DFT results

Formula	Space group	System	Method	Remark	Result	experimental value
cupric oxide (CuO)	P42/mmc	-	DFT-PBEsol	-	density of states within about 0.2 eV of the Fermi energy 0.559 states/eV per atom; average vF 2.971 10⁵ m/s; polycrystalline shear modulus in the Voigt-Reuss-Hill approximation 22.12 GPa; Young's modulus (Voigt–Reuss–Hill average) 63.50 GPa; elastic constant C11 219.4 GPa; elastic constant C12 88.98 GPa	CuO (C2/c): shear modulus 47 GPa (polycrystal, measured elastic data extrapolated to full density), Young's modulus 125 GPa (polycrystal, measured elastic data extrapolated to full density)
Co2Ir	P-3m1	-2.4% [0001] uniaxial strain	DFT (LDA)	not the ground state	volume 11.4 A^3/atom	-
ReSSe	-	atomically thin sheet, using the WSSe cell parameters	DFT (LDA)	doubtful	WF 4.49 eV	-
HfTi3Si4	Pm	+0.75% biaxial strain in the (001) plane	PET-OMAD-S (machine-learned potential)	-	volume 15.2 A^3/atom	-
O5SnW	Pm	biaxially strained by +1.5% in the (001) plane	DFT-PBE	-	calculated direct gap Eg,dir 0.853 eV	-
PbMgSeTe	R3m	-	SevenNet-l3i5 (machine-learned potential)	-	lowest optical-branch frequency at the BZ center (negative for an imaginary mode) 49.83 cm^-1	-
AlCdGaS4	-	atomically thin sheet, using the AlGaMgS4 cell parameters	optB88-vdW	-	calculated VBM–CBM gap 0.00 eV	-
HfO8SiSn2	P2/m	-	DFT-PBEsol	-	formation enthalpy -2.41 eV atom⁻¹	-
Pb2ZrTiO6	P4/mmm	-	WC	-	calculated VBM–CBM gap 2.20 eV	-
CrN2Ta	P4/mmm	biaxially strained by +4.5% in the (001) plane	DFT-PBEsol	-	volume 10.4 A^3/atom	-
Cr3O7P	R3m	-	MACE-MPA-0 (machine-learned potential)	-	elastic constant C44 51.40 GPa; Poisson's ratio (Voigt–Reuss–Hill average) 0.398; isotropic aggregate VP 6.949 km/s; speed of sound (shear waves, polycrystal) 2.865 km/s; Debye characteristic temperature from elastic data 422.3 K	-
rock salt titanium nitride	Fm-3m	external pressure of 10 GPa	DFT-PBE	-	lattice parameter along the a axis 4.202 Å; ρ 5.540 g/cc; ⟨dNN⟩ 2.101 Å; average nearest-neighbor distance at the 6-coordinate Ti site 2.101 Å	TiN (cubic, Fm-3m) at ambient pressure: density 5.4 g/cm³ (293 K); TiN (rock-salt (NaCl type), Fm-3m) at ambient pressure: a = 4.241 Å (298 K, X-ray diffraction)
BiO6Sc3	R3	-	DFT-PBEsol	-	calculated direct gap Eg,dir 3.023 eV	-
Mo3N4Ti	P-6m2	-	DFT-PBEsol	-	volume 9.7 A^3/atom	-
O3TiV	Pm-3m	external pressure of 4 GPa	DFT (LDA)	-	magnetic moment 0.60 Bohr magnetons per atom	-
Pb2NCl	R-3m	at 3 GPa	DFT-PBE	-	volume 22.0 A^3/atom	-
InGa2As2Sb	P3m1	+2.4% uniaxial strain along [1-100]	PBE+D3(BJ)	-	volume 27.7 A^3/atom	-
CNZr2	P4/mmm	-3% [001] uniaxial strain	DFT-r2SCAN	-	density of states within about 0.2 eV of the Fermi energy 0.233 states/eV per atom; average vF 8.591 10⁵ m/s; strain energy Es 18.74 meV atom⁻¹; stress along the uniaxial loading direction (positive for tension) -16.81 GPa	-
titanium carbide (TiC)	P3m1	-	GFN1-xTB (tight binding)	-	volume 10.7 A^3/atom	TiC (Fm-3m): volume 10.13 Å³/atom (diffraction)
BaCr2F10	Fmm2	-	PBE+U	-	formation enthalpy -3.07 eV atom⁻¹	-
HfGeSi2O8	I-4m2	-	DFT (LDA)	-	directional harmonic mean hole mass ⟨1/mh*⟩⁻¹ 2.081 m_e	-
Hf2O8TaV	Cmm2	-	DFT-PBEsol	-	magnetic moment 0.17 Bohr magnetons per atom	-
PbSn	P2/c	-	DFT-PBEsol	-	shortest interatomic distance involving Pb 3.098 Å	-
tantala (Ta2O5)	Pmm2	biaxially strained by -1.6% in the (001) plane	SevenNet-l3i5 (machine-learned potential)	doubtful	strain energy Es 6.741 meV atom⁻¹; average of the two in-plane principal stresses (tension taken as positive) -4.987 GPa	-
fcc aluminum	-	-	CHGNet 0.3.0 (machine-learned potential)	-	bulk modulus B 51 GPa	bulk modulus 72.2 GPa (300 K)
germanium carbide (GeC)	P63/mmc	-	GFN1-xTB (tight binding)	doubtful: it relaxed to a cell whose proportions differ from the given one's by over 8%	conduction-band effective mass 0.37 m_e	-
Al2InN3	Cm	biaxially strained by +1.6% in the (100) plane	PBE+D3	-	calculated VBM–CBM gap 1.70 eV	-
TiNbO4	Cmmm	-	RPBE	-	density of states within about 0.2 eV of the Fermi energy 0.615 states/eV per atom	-
P2S6TiV	-	atomically thin sheet, in-plane εxx = εyy = +1.6%	DFT (LDA)	-	WF 4.52 eV	-
ZrO2	P42/nmc	-1% uniaxial strain along [100]	GLLB-SC	-	calculated VBM–CBM gap 7.22 eV	unstrained ZrO2 (tetragonal, P42/nmc): band gap 5.8 eV
PdPtV6	Pm-3	-	DFT-PBEsol	-	lowest optical-branch frequency at the BZ center (negative for an imaginary mode) 94.19 cm^-1	-
K5Sr2Bi3	I4/mmm	on the lattice of K5Sr2Sb3	PBE+D3(BJ)	doubtful: the gap is so narrow that the bands may be crossed or inverted	calculated VBM–CBM gap 0.09 eV	-